## NaYMgCl6 (sodium yttrium magnesium chloride) in R3, No. 146
r2SCAN+rVV10 results
volume: 25.7 Å³ per atom

## CuZnS2 (copper zinc sulfide) in P-4m2, No. 115, (201) surface plane
r2SCAN meta-GGA results
surface energy: 0.56 J/m²

## ThRhGeSi2 in I4mm, No. 107
r2SCAN meta-GGA results
formation energy: -0.77 eV per atom

## half-Heusler YbAuBi, (111) surface plane
r2SCAN+rVV10 results
surface energy: 1.03 J/m²

## crystal of SnSe grown at anion share 1 and a temperature of 200 °C, with sodium doping of 10^19 per cm³
Our DFT code (r2SCAN) results
log10 of the holes per cm³: 19.08
supersaturation: -0.113 eV

## calcium orthovanadate (Ca3V2O8) in C2/m, No. 12
HSE06 hybrid DFT results
calculated band gap: 5.09 eV
measured: Ca3V2O8 (R3c): optical gap 3.55 eV (powder, UV-vis diffuse reflectance onset)

## Ag(100)|NiO|NiO at −0.7% strain
VASP (PBE+U) results
work function: 3.51 eV
ordering energy: 45.2 meV
work of separation: 0.422 J/m²

## As4XeKrO6 in P1, No. 1
vdW-DF3-opt2 results
density: 3.69 g/cm³
energy above competing phases: 16 meV/atom

## lanthanum gallate (LaGaO3) in Imma, No. 74
r2SCAN meta-GGA results
formation energy: -2.96 eV per atom

## YSb2O4Cl in P4/mmm
r2SCAN+rVV10 results
volume: 15.4 Å³ per atom

## SiO2: α-quartz with 1 N and 1 O added, in charge state −2, structure 25f4a2
Our DFT code (PBEsol) results
energy from the start: -0.66 eV

## BiHgZnO3 (bismuth mercury zinc oxide) in P2/m, No. 10
HSE06 hybrid DFT results
calculated least direct gap: 2.11 eV

## CrVO4-type indium phosphate
r2SCAN, with faces that a learned potential relaxed and DFT didn't results
formation energy of a 5 nm particle, from slabs that a learned potential relaxed and DFT didn't: -2.163 eV per atom

## TlPaO3 in Pm-3m
r2SCAN meta-GGA results
net magnetic moment: 0.00 μB per atom

## SrGeTeO6 in P312, No. 149
HSE06 hybrid DFT results
calculated least direct gap: 5.33 eV

## Sc2MgZrAs4 (scandium magnesium zirconium arsenide) in I4/mmm, No. 139
r2SCAN meta-GGA results
density: 5.07 g/cm³
energy above competing phases: 33 meV/atom
cohesive energy: 4.64 eV/atom
states at Fermi level: 0.12 per eV per atom